Calculated properties

Calculations on scheelite-type YCrO4 with r²SCAN+U yield a dE_g/dP of -2.2 meV/GPa, a computed band gap volume deformation potential of 0.34 eV, a computed volume deformation potential of the minimum direct band gap of 0.28 eV, a d ln μ/d ln V of the magnetic moment μ of 0.30 and a bulk modulus −V(∂P/∂V) of 155 GPa. Experiment gives YCrO4 (I41/a) a bulk modulus of 151 GPa (powder, XRD in diamond-anvil cell).

Calculations on Y3Ag4InS8 (R-3m, rhombohedral) with r²SCAN+rVV10 yield a dE_g/dP of -6.2 meV/GPa, a computed band gap volume deformation potential of 0.45 eV and a bulk modulus −V(∂P/∂V) of 73.8 GPa.

With r²SCAN+U, we obtain for Ba2CuMgMn2F14 (P-1, triclinic) a dE_g/dP of -19.4 meV/GPa, a computed band gap volume deformation potential of 1.07 eV, a computed volume deformation potential of the minimum direct band gap of 1.07 eV, a d ln μ/d ln V of the magnetic moment μ of 0.04 and a bulk modulus −V(∂P/∂V) of 55.2 GPa.

Calculations on SnSb4Te7 (P-3m1, trigonal) with r²SCAN+rVV10 yield a dE_g/dP of -126 meV/GPa, a computed band gap volume deformation potential of 3.81 eV, a computed volume deformation potential of the minimum direct band gap of 3.81 eV and a bulk modulus −V(∂P/∂V) of 30.2 GPa.

With DFT (r2SCAN), we obtain for CuMgP2O7 (C2) a dE_g/dP of -7.1 meV/GPa, a computed band gap volume deformation potential of 0.81 eV, a computed volume deformation potential of the minimum direct band gap of 0.81 eV, a d ln μ/d ln V of the magnetic moment μ of 0.02 and a bulk modulus −V(∂P/∂V) of 114 GPa.

With r²SCAN+rVV10, we obtain for AgAuAl2Te4 (I-42m, tetragonal) a dE_g/dP of 74.0 meV/GPa, a computed band gap volume deformation potential of -4.04 eV, a computed volume deformation potential of the minimum direct band gap of -4.04 eV and a bulk modulus −V(∂P/∂V) of 54.6 GPa.

With r²SCAN+rVV10, we obtain for CsPt2S3 (R-3m, rhombohedral) a dE_g/dP of -23.8 meV/GPa, a computed band gap volume deformation potential of 0.85 eV, a computed volume deformation potential of the minimum direct band gap of 0.97 eV and a bulk modulus −V(∂P/∂V) of 35.5 GPa.

Calculations on BiRuS (P21/c) with DFT (r2SCAN) yield a dE_g/dP of 13.0 meV/GPa, a computed band gap volume deformation potential of -1.64 eV, a computed volume deformation potential of the minimum direct band gap of -1.52 eV and a bulk modulus −V(∂P/∂V) of 126 GPa.

Calculations on LiYSiO4 (P2_1/c, monoclinic) with DFT (r2SCAN) yield a dE_g/dP of 43.1 meV/GPa, a computed band gap volume deformation potential of -5.13 eV, a computed volume deformation potential of the minimum direct band gap of -5.13 eV and a bulk modulus −V(∂P/∂V) of 119 GPa.

With r²SCAN+rVV10, we obtain for C12H12AlCl2N (P2_1, monoclinic) a dE_g/dP of -67.0 meV/GPa, a computed band gap volume deformation potential of 0.71 eV, a computed volume deformation potential of the minimum direct band gap of 0.62 eV and a bulk modulus −V(∂P/∂V) of 10.7 GPa.

Calculations on SbNS (P2_1/c, monoclinic) with r²SCAN+rVV10 yield a dE_g/dP of -300 meV/GPa, a computed band gap volume deformation potential of 1.91 eV, a computed volume deformation potential of the minimum direct band gap of -0.95 eV and a bulk modulus −V(∂P/∂V) of 6.4 GPa.

Calculations on ZnO (P3m1, trigonal) with DFT (r2SCAN) yield a dE_g/dP of 9.7 meV/GPa, a computed band gap volume deformation potential of -1.45 eV, a computed volume deformation potential of the minimum direct band gap of -1.45 eV and a bulk modulus −V(∂P/∂V) of 150 GPa. In experiments on ZnO (wurtzite, P63mc), the pressure slope of the gap is 23.6 meV/GPa (powder, A-exciton ground state, micron-size particles, optical absorption). In experiments on ZnO (zincite, P63mc), the bulk modulus is 142.6 GPa (single crystal, 298 K, adiabatic, constant electric field).

With DFT (r2SCAN), we obtain for Sr7W4O19 (C2/m, monoclinic) a dE_g/dP of 12.3 meV/GPa, a computed band gap volume deformation potential of -1.40 eV, a computed volume deformation potential of the minimum direct band gap of -0.90 eV and a bulk modulus −V(∂P/∂V) of 113 GPa.

Calculations on KAgO (I4/mmm, tetragonal) with DFT (r2SCAN) yield a dE_g/dP of 37.9 meV/GPa, a computed band gap volume deformation potential of -1.26 eV, a computed volume deformation potential of the minimum direct band gap of -1.46 eV and a bulk modulus −V(∂P/∂V) of 33.4 GPa.

With DFT (r2SCAN), we obtain for LaSeS (P21/c) a dE_g/dP of -67.5 meV/GPa, a computed band gap volume deformation potential of 4.71 eV, a computed volume deformation potential of the minimum direct band gap of 3.34 eV and a bulk modulus −V(∂P/∂V) of 69.8 GPa.

With r²SCAN+U, we obtain for FeAlTiO5 (Cmc2_1, orthorhombic) a dE_g/dP of -1.5 meV/GPa, a computed band gap volume deformation potential of 0.31 eV, a computed volume deformation potential of the minimum direct band gap of 0.18 eV, a d ln μ/d ln V of the magnetic moment μ of 0.05 and a bulk modulus −V(∂P/∂V) of 200 GPa.

With DFT (r2SCAN), we obtain for Mg6HfS8 (Fm-3m, cubic) a dE_g/dP of -27.7 meV/GPa, a computed band gap volume deformation potential of 1.90 eV, a computed volume deformation potential of the minimum direct band gap of 2.40 eV and a bulk modulus −V(∂P/∂V) of 68.5 GPa.

Calculations on LiBa2Si3 (Fddd, orthorhombic) with DFT (r2SCAN) yield a dE_g/dP of -10.3 meV/GPa, a computed band gap volume deformation potential of 0.43 eV, a computed volume deformation potential of the minimum direct band gap of 0.28 eV and a bulk modulus −V(∂P/∂V) of 41.9 GPa.

With r²SCAN+rVV10, we obtain for C6H5NO5S (P-1) a dE_g/dP of 38.5 meV/GPa, a computed band gap volume deformation potential of -0.73 eV, a computed volume deformation potential of the minimum direct band gap of -0.75 eV and a bulk modulus −V(∂P/∂V) of 18.9 GPa.

With r²SCAN+rVV10, we obtain for Tl2SnCl6 (Fm-3m, cubic) a dE_g/dP of -129 meV/GPa, a computed band gap volume deformation potential of 2.95 eV, a computed volume deformation potential of the minimum direct band gap of 1.44 eV and a bulk modulus −V(∂P/∂V) of 22.9 GPa.

With DFT (r2SCAN), we obtain for Zn7V3O12(SO4)(OH)3 (P63mc) a dE_g/dP of -2.4 meV/GPa, a computed band gap volume deformation potential of 0.25 eV, a computed volume deformation potential of the minimum direct band gap of 0.26 eV and a bulk modulus −V(∂P/∂V) of 102 GPa.

Calculations on Ba4VN4 (P-1, triclinic) with DFT (r2SCAN) yield a dE_g/dP of 68.2 meV/GPa, a computed band gap volume deformation potential of -2.16 eV, a computed volume deformation potential of the minimum direct band gap of -1.41 eV and a bulk modulus −V(∂P/∂V) of 31.7 GPa.

With r²SCAN+rVV10, we obtain for C20H18CdN2O10 (P-1, triclinic) a dE_g/dP of 119 meV/GPa, a computed band gap volume deformation potential of -2.02 eV, a computed volume deformation potential of the minimum direct band gap of -2.02 eV and a bulk modulus −V(∂P/∂V) of 17.0 GPa.

Calculations on Rb4PbP2Se8 (Ibam) with r²SCAN+rVV10 yield a dE_g/dP of -16.8 meV/GPa, a computed band gap volume deformation potential of 0.36 eV and a bulk modulus −V(∂P/∂V) of 21.4 GPa.